DFT results

AuLaO(112̄0) slab (R3̄m, rhombohedral), slab thickness = 10.1 Å
functional: r2SCAN+D3(BJ)-ATM
surface energy γ: 0.88 J/m^2

BaNiF₆ (barium hexafluoronickelate(IV)), film, in (112̄0) orientation,, ≈11 Å thick, F → Br substitution at the outermost F sites
functional: PBEsol
electronic density of states near the Fermi level (within about 0.2 eV): 0.515 states/eV per atom
degree of spin polarisation around E_F: -14.49 %
maximum site-projected spin moment: 1.706 μB

LaBaTe₂ (P4/mmm, tetragonal), neutral Ba-on-La antisite, cell size N_atoms = 32
functional: v2-sregTM
electronic density of states near the Fermi level (within about 0.4 eV): 0.495 states/eV per atom

Ga4Al3As7 (C2), neutral O interstitial, 28-atom cell
functional: HSE06
computed width of the largest electronic gap close to E_F: 1.753 eV
computed electronic gap between occupied and empty levels: 1.753 eV

Mo₃Ti(010) slab (Immm, orthorhombic), slab thickness = 4.4 Å
functional: HSE06
computed bandgap energy: 0.00 eV

YScAg4 (Cmmm), (100) surface, 10.2 Å film
functional: HISS
remark: doubtful: it includes the strain energy of another functional's geometry
surface energy γ: 1.11 J/m^2

Zn₃Ni₂Pd₂(101̄1) slab (R3̄m, rhombohedral), slab thickness = 7.0 Å
functional: HSEsol
computed bandgap energy: 0.00 eV

SnBa₅S₆(010) slab (C2/m, monoclinic), slab thickness = 13.3 Å
functional: PET-OMat-S (machine-learned potential)
surface energy γ: 0.50 J/m^2

Pt2NiAgCu8 (P2/m), neutral Ni-on-Pt antisite, 24-atom cell, from the pure elements
functional: PBEsol
E_f: 0.64 eV

Rb2NaCrF6 (Fm-3m)
functional: r2SCAN
maximum site-projected spin moment: 2.549 μB

MgTi2C (R-3m), Si substituting for C, 1 in 7
functional: r2SCAN
energy of substitution: 2.96 eV

K4ZnSb2 (R-3m), (11-20) surface, 14.8 Å film
functional: MACE-MPA-0 (machine-learned potential)
surface energy γ: 0.25 J/m^2

Zn₄AuZr (P6/mmm, hexagonal), neutral Zn-on-Zr antisite, cell size N_atoms = 36
functional: vdW-DF2
electronic density of states near the Fermi level (within about 0.4 eV): 0.355 states/eV per atom

TbNi2P2 (I4/mmm), (100) surface, 3.8 Å film
functional: HSE06
computed bandgap energy: 0.00 eV

ZnRuBaP, film, in (100) orientation,, slab thickness of about 8 Å, indexed in the ordered cell, Ru atoms nearest the surface replaced with Os
functional: TASK
electronic density of states near the Fermi level (within about 0.2 eV): 0.430 states/eV per atom

NaFeO2 (Pc), F substituting for O (site 2 of 2), 1 in 16
functional: r2SCAN
net magnetic moment of the simulation cell (spin only): 1 μB
maximum site-projected spin moment: 3.702 μB

Cu₈Sb (I4/mmm, tetragonal)
functional: r2SCAN
heat of formation: 0.06 eV/atom

Ni₃PdRu₂GeSi₂ (Amm2, orthorhombic)
functional: PET-OMat-S (machine-learned potential)
Hill shear modulus: 75.76 GPa
VRH Young's modulus: 202.4 GPa
highest zone-center phonon frequency of the computed cell: 395.4 cm⁻¹
E_mix (ref. Pd₃Ni₃GeSi₂ and Ru₃Ni₃GeSi₂, both P6̄2m): 14.19 meV atom⁻¹
Poisson's ratio (Hill): 0.336
longitudinal sound velocity v_l (polycrystalline): 5.861 km/s

SnZnBa₂(010) slab (P2₁/m, monoclinic), slab thickness = 7.2 Å
functional: PBEsol
ionization potential (IP): 1.92 eV

Al₂La₃Mg (P4/mmm, tetragonal)
functional: PBEsol
electronic density of states near the Fermi level (within about 0.2 eV): 0.839 states/eV per atom
Hill shear modulus: 22.93 GPa
VRH Young's modulus: 58.83 GPa
single-crystal elastic constant C11: 60.50 GPa
single-crystal elastic constant C12: 34.71 GPa
single-crystal elastic constant C13: 40.46 GPa

PtAg3 (I4/mmm), (100) surface, 6.1 Å film
functional: vdW-DF3-opt1
computed bandgap energy: 0.00 eV

LaH2Cl (R-3m)
functional: rVV10
direction-averaged hole mass m_h (harmonic mean): 0.556 m_0
Hill shear modulus: 22.34 GPa
VRH Young's modulus: 55.83 GPa
single-crystal elastic constant C11: 113.9 GPa
single-crystal elastic constant C12: 32.90 GPa

AlNi₂La₅ (Fmmm, orthorhombic), substitutional Cu on the Ni site, substituted fraction x = 1/8
functional: LDA
electronic density of states near the Fermi level (within about 0.4 eV): 1.099 states/eV per atom

SrI2 (R-3m)
functional: LDA
electron effective mass: 0.59 m_0

WMoS2Se2 (C2/m), sheet, 1 layer
functional: SevenNet-l3i5+D3(BJ) (machine-learned potential)
heat of formation: -0.70 eV/atom

Nb₂Ti₂CN₃(110) slab (P4mm, tetragonal), slab thickness = 10.8 Å
functional: r2SCAN
surface energy γ: 1.34 J/m^2

Pt₃Mg₅(101) slab (I4/mcm, tetragonal), slab thickness = 11.7 Å
functional: HISS
remark: doubtful
electronic density of states near the Fermi level (within about 0.2 eV): 0.345 states/eV per atom

Al₃GaInSb₅ (Imm2, orthorhombic)
functional: PBEsol+D3(BJ)
remark: doubtful: it includes the strain energy of another functional's geometry
heat of formation: -0.01 eV/atom

12H-cadmium iodide (P3̄m1, trigonal), two-dimensional structure, number of layers: 3
functional: r2SCAN+D4
computed bandgap energy: 2.80 eV
experiment: bulk CdI2 (P63mc): band gap = 3.47 eV (an indirect gap, at an unstated temperature, from the absorption edge)

Ti₅Ge₃ (P3̄1m, trigonal), substitutional Bi on the Ge site, substituted fraction x = 1/18
functional: PET-OMAD-S (machine-learned potential)
energy of substitution: 1.83 eV

Al₅Ni₂, film, in (001) orientation,, ≈10 Å thick, Al → Ga substitution at the outermost Al sites
functional: HISS
electronic density of states near the Fermi level (within about 0.2 eV): 0.294 states/eV per atom

Ac4Se2TeSH4 (C2/m)
functional: HSE06
heat of formation: -1.63 eV/atom